Q: What does r²SCAN+U give for MnO3Te (space group R-3)?
A: The theoretical band gap is 2.34 eV.

Q: What does HSE give for CaFe2O4-type O4Sm2Sr (remark: 4f levels left out)?
A: The theoretical band gap is 5.00 eV.

Q: What does HSE give for As2CsCuSn (space group I-4m2)?
A: The theoretical band gap is 0.00 eV.

Q: What does r²SCAN give for CuMg2Mn3O8 (space group Cm)?
A: The theoretical band gap is 0.28 eV.

Task: estimate the r²SCAN+U result for Ac2CoInO6 (space group Fm-3m) (no spin).
Answer: theoretical band gap 2.37 eV

Q: What does r²SCAN give for full-Heusler Co2ScSn?
A: The theoretical band gap is 0.00 eV.

Q: What does HSEsol give for BrCl5Cs2Sb (space group P4/mmm)?
A: The theoretical band gap is 0.84 eV.

Q: What does r²SCAN give for BeAlON (space group Pca21)?
A: The theoretical band gap is 5.55 eV.

Task: estimate the r²SCAN+U+rVV10 result for Cl4MoTl (space group Cmcm).
Answer: theoretical band gap 1.87 eV

Task: estimate the r²SCAN+rVV10 result for Cl6Cs2CuIn (space group I4/mmm).
Answer: theoretical band gap 0.00 eV

Q: What does HSE give for AgF3Ni (space group Cmcm)?
A: The theoretical band gap is 3.72 eV.

Task: estimate the HSEsol result for BaGe2S5 (space group Cm).
Answer: theoretical band gap 2.59 eV

Q: What does r²SCANh give for CsLiS (space group P6_3/mmc)?
A: The theoretical band gap is 3.33 eV.

Q: What does r²SCAN give for Li2PtS3 (space group C2/m)?
A: The theoretical band gap is 1.42 eV.

Task: estimate the HSE result for H7KRhTl (space group Cm).
Answer: theoretical band gap 3.26 eV

Q: What does GW (G₀W₀@r²SCAN) give for AlAs2Cs2K (space group Ibam) (start: r²SCAN)?
A: The theoretical band gap is 1.95 eV.

Q: What does r²SCAN give for BeO2Sr (space group Cmce)?
A: The theoretical band gap is 5.20 eV.

Q: What does HSE give for SbScTe3 (space group R3m)?
A: The theoretical band gap is 1.00 eV.

Q: What does GGA-PBE give for PbFCl-type ClOTb (remark: 4f levels left out)?
A: The theoretical band gap is 5.10 eV.

Q: What does HSE give for fergusonite YNbO4 (space group C2/c)?
A: The theoretical band gap is 5.22 eV.
When it is measured, the band gap is 4.4 eV (transmittance).

Q: What does GGA-PBE give for ErMg2 (space group I4/mmm) (remark: 4f levels left out)?
A: The theoretical band gap is 0.00 eV.

Q: What does HSE give for orthorhombic BaCl2 (space group Pnma)?
A: The theoretical band gap is 6.35 eV.

Q: What does DD-r²SCANH give for LiNa2O4P (space group Pc)?
A: The theoretical band gap is 9.25 eV.

Q: What does r²SCAN+rVV10 give for CaGeSe2 (space group Pm)?
A: The theoretical band gap is 0.95 eV.